Q: What does HSE06 hybrid DFT give for gamma-Mg2SiO4 (+3% biaxial strain in the (110) plane, other dimensions held)?
A: The calculated smallest direct gap is 6.246 eV.
When unstrained Mg2SiO4 (forsterite, Pnma) is measured, the band gap is 7.8 eV.

Q: What does HLE17 give for rhombohedral B4PAs2Sb (space group R3m)?
A: The calculated smallest direct gap is 1.904 eV.

Q: What does HSE06 hybrid DFT give for Fr2Rb6Te3Se (space group Fmm2)?
A: The calculated smallest direct gap is 2.443 eV.

Task: estimate the r2SCAN meta-GGA result for wurtzite ZnSe.
Answer: calculated smallest direct gap 1.918 eV
Experiment gives it a band gap of 2.8 eV (wurtzite).

Task: estimate the AM05 result for CdZnTe2 (space group Pmm2) (+2% biaxial strain in the (001) plane).
Answer: calculated smallest direct gap 0.728 eV

Task: estimate the TPSSh result for hexagonal SiO2 (space group P6322) (+2.25% shear strain between [11-20] and [1-100]).
Answer: calculated smallest direct gap 6.865 eV, energy relative to the unstrained cell 1.304 meV/atom and shear stress 1.135 GPa
In the lab, unstrained SiO2 (P42/mnm) shows an optical gap of 8.75 eV (single crystal, 290 K, optical absorption threshold).

Q: What does SOGGA11 give for trigonal Bi2O2S (space group P-3m1) (+2% biaxial strain in the (0001) plane)?
A: The calculated smallest direct gap is 2.167 eV.

Q: What does optB88-vdW give for trigonal SiP (space group P-3m1)?
A: The calculated smallest direct gap is 1.938 eV.
Experiment gives SiP (Cmc21) a band gap of 1.71 eV.

Task: estimate the BLYP+D3(BJ) result for c-BN (+0.5% biaxial strain in the (111) plane).
Answer: calculated smallest direct gap 8.803 eV
Experimentally, BN (hexagonal (layered), P63/mmc) has a smallest direct gap of 6.42 eV (film, 300 K, photocurrent excitation spectroscopy).

Q: What does HSE06+D3(BJ) give for trigonal Ga7AlS8 (space group P3m1) (-1% uniaxial strain along [11-20])?
A: The calculated smallest direct gap is 2.890 eV, the energy relative to the unstrained cell is 0.769 meV/atom and the uniaxial stress, positive in tension is -1.190 GPa.

Task: estimate the SCAN result for rhombohedral GeSb2S4 (space group R-3m).
Answer: calculated smallest direct gap 0.610 eV

Task: estimate the optB88-vdW result for monoclinic BeCd5S4Se2 (space group Cm).
Answer: calculated smallest direct gap 1.020 eV

Q: What does HSE06 hybrid DFT give for monoclinic Cd2Zn2STe3 (space group Pm)?
A: The calculated smallest direct gap is 0.890 eV.

Q: What does DFT-LDA give for calcite (CaCO3)?
A: The calculated smallest direct gap is 5.121 eV.

Q: What does DFT-LDA give for LiAlSe2 (space group P-4m2)?
A: The calculated smallest direct gap is 1.809 eV.
In experiments on LiAlSe2 (Pna21), the band gap is 3.6 eV (powder, optical band gap).

Q: What does CAM-B3LYP+SOC give for rhombohedral Y2Sc2AlN5 (space group R3m) (-2% uniaxial strain along [1-100])?
A: The calculated smallest direct gap is 4.891 eV, the energy relative to the unstrained cell is 4.490 meV/atom and the uniaxial stress, positive in tension is -6.155 GPa.

Task: estimate the DFT (PBEsol) result for tetragonal BeMgSnSiP4 (space group I-4).
Answer: calculated smallest direct gap 1.319 eV

Task: estimate the vdW-DF3-opt2 result for tetragonal RbNa2TaSe4 (space group I-42m) (at 2 GPa).
Answer: calculated smallest direct gap 1.977 eV

Q: What does WC give for tetragonal Sr5SSe4 (space group I4/mmm) (at 3 GPa)?
A: The calculated smallest direct gap is 2.058 eV.

Task: estimate the HSE06 hybrid DFT result for tetragonal Zn2SiO4 (space group I-42m) (at 3 GPa).
Answer: calculated smallest direct gap 5.256 eV
In experiments on Zn2SiO4 (willemite, R-3) at ambient pressure, the band gap is 5.4 eV.

Q: What does mBEEF give for cubic In3BN4 (space group P-43m) (remark: doubtful: the gap is so narrow that the bands may be crossed or inverted)?
A: The calculated smallest direct gap is 0.662 eV.

Task: estimate the MS0 result for Sc2GaAlN4 (space group C2/m) (at 4 GPa).
Answer: calculated smallest direct gap 2.143 eV

Task: estimate the DD-r2SCANH+SOC result for monoclinic CaLuLiS3 (space group C2/m).
Answer: calculated smallest direct gap 3.368 eV

Task: estimate the vdW-DF-cx result for trigonal Na2InScS4 (space group P-3m1).
Answer: calculated smallest direct gap 2.096 eV